GGA-PBE predicts that a film, in (001) orientation, of InTe (about 9 Å thick, with Ga for the outermost In) has a calculated energy gap of 0.00 eV.
HSE06@PBE predicts that the (11-20) surface of Cd2MgSeTe2 (P3m1) (9.1 Å film) has a calculated lowest direct band-gap energy E_dir of 2.236 eV.
GGA-PBE predicts that a sheet of AlTaTe4 has a N(E) within ~0.4 eV of EF of 0.347 states/eV per atom.
GGA-PBE gives a neutral In-on-La antisite in LaIn3 (Pm-3m) (32-atom cell) an average outward relaxation of the first-neighbor shell around the defect of -0.044 Å and a maximum change in position of a host atom of 0.044 Å.
DFT-LDA gives the point defect N_C in Zr₂CSn MAX phase (1 in 8) a N(E) within ~0.4 eV of EF of 0.401 states/eV per atom.
r2SCAN+D4 gives the (110) surface of MgO (Fm-3m) (14.9 Å film) an EA of 2.11 eV. Experimentally, MgO (rocksalt, Fm-3m) has an electron affinity of 0.85 eV (300 K).
SCAN predicts that Sn₂ZrTiS₈ (#12) has a me* of 0.24 m_e.
GGA-PBE predicts that a neutral Se interstitial in Zn5S3Se2 (Cm) (30-atom cell) has a maximum change in position of a host atom of 1.212 Å.
PBEsol+U gives the (112̄0) surface of AlInCu₂O₄ (#164) (4.6 Å film) an EA of 4.23 eV.
PW91 gives PdSe2O5 (C2/c) (remark: doubtful: it includes the strain energy of another functional's geometry) a heat of formation of -0.70 eV per atom.
WC predicts that AlIn₂As₃ (#44) has a calculated energy gap of 0.39 eV.
r2SCAN+rVV10 predicts that the (110) surface of Sb₄Se₃Te₃ (#2) (14.0 Å film) has an ionisation energy of 4.99 eV.
GGA-PBEsol gives the point defect Va_O⁰ (next to 1 Nb) in NbScPb₂O₆ (#38) (30-atom cell) a maximum change in position of a host atom of 0.655 Å.
PBE+D3(BJ) predicts that the (110) surface of cubic BAs (F-43m) (6.7 Å film) has an EA of 4.72 eV.
GGA-PBE predicts that the (112̄0) surface of Al₂CS (#160) (8.6 Å film) has an EA of 3.98 eV.
LAK gives the (010) surface of demicheleite-(I) (BiSI) (8.4 Å film) an ionisation energy of 6.32 eV. Experiment gives BiSI (Pnma) an ionisation energy of 6.1 eV (approximate; BiOI contamination observed on sample surface).
GGA-PBEsol gives the (112̄0) surface of trigonal BaSi₂ (#164) (6.1 Å film) an average nearest-neighbor distance of 2.746 Å, a film thickness (nucleus to nucleus) of 4.761 Å and a shortest interatomic distance of 2.375 Å.
GGA-PBE predicts that Ga₃Al₂InN₆ (#8) has a directional harmonic mean hole mass ⟨1/mh*⟩⁻¹ of 0.602 m_e and an enthalpy of mixing ΔH_mix from the Cm end members InGa₅N₆ and InAl₅N₆ of -2.007 meV per atom.
r2SCAN+D3(BJ) predicts that the point defect N_O in TiZrBa₂O₆ (#225) (1 in 24) has a M_tot per cell of 1 μB and a largest atomic spin magnetic moment of 0.580 μB.
HSE06 hybrid DFT gives Ga substituting for Si in ZnSiN2 (R3m) (1 in 7) a calculated largest energy gap near the Fermi level of 2.023 eV and a calculated ε(lowest unoccupied) − ε(highest occupied) of 0.000 eV.
HSE06@PBE gives the (111) surface of cubic PtK₂Br₆ (18.3 Å film) a calculated energy gap of 2.23 eV.
MACE-MPA-0+D3(BJ) (machine-learned potential) gives the (110) surface of Mg3Zn2O5 (I4/mmm) (8.5 Å film) a γ_surf of 1.14 J m-2.
r2SCAN+rVV10 predicts that the point defect N_O (site 2 of 5) in GeSiO₄ (#5) (1 in 24) has a M_tot per cell of 1 μB and a largest atomic spin magnetic moment of 0.543 μB.
SevenNet-l3i5 (machine-learned potential) gives Ni₂Pd₃VSiGe₂ (#6) a heat of formation of -0.44 eV per atom.
HSE06@PBE gives the (100) surface of ZnBaPF (#129) (8.3 Å film) a calculated energy gap of 1.95 eV.
WC gives the (101̄0) surface of wurtzite ZnS (#186) (13.1 Å film) an ionisation energy of 5.86 eV. In the lab, ZnS (phase not stated) shows an ionisation energy of 7.5 eV (photothreshold).
GGA-PBEsol gives MnP-type PdGe an average volume per atom of 15.8 Å³/atom. Experimentally, PdGe (Pnma) has a volume of 15.75 Å³/atom (diffraction).
GGA-PBEsol gives the (11-20) surface of Mg2Cd3Te5 (R3m) (6.9 Å film) a γ_surf of 0.33 J m-2.
PBE+D3(BJ) predicts that the point defect Va_S⁰ in HfSSe (#156) (under +1.5% of biaxial strain in the (0001) plane, 27-atom cell, from the pure elements) has a formation energy E_f of 4.11 eV.
PBE+D3(BJ) predicts that a film, in (101̄0) orientation, of BaCl₂ (about 14 Å thick, with I for the outermost Cl) has an EA of 2.82 eV.
r2SCAN meta-GGA predicts that a two-dimensional structure of PtSeTe has a directional harmonic mean hole mass ⟨1/mh*⟩⁻¹ of 0.857 m_e.
DFT-LDA predicts that the (0001) surface of hexagonal K₃Sb (5.3 Å film) has an EA of 1.97 eV. As measured, K3Sb (hexagonal, P63/mmc) has an electron affinity of 1.6 eV (n-type photocathode).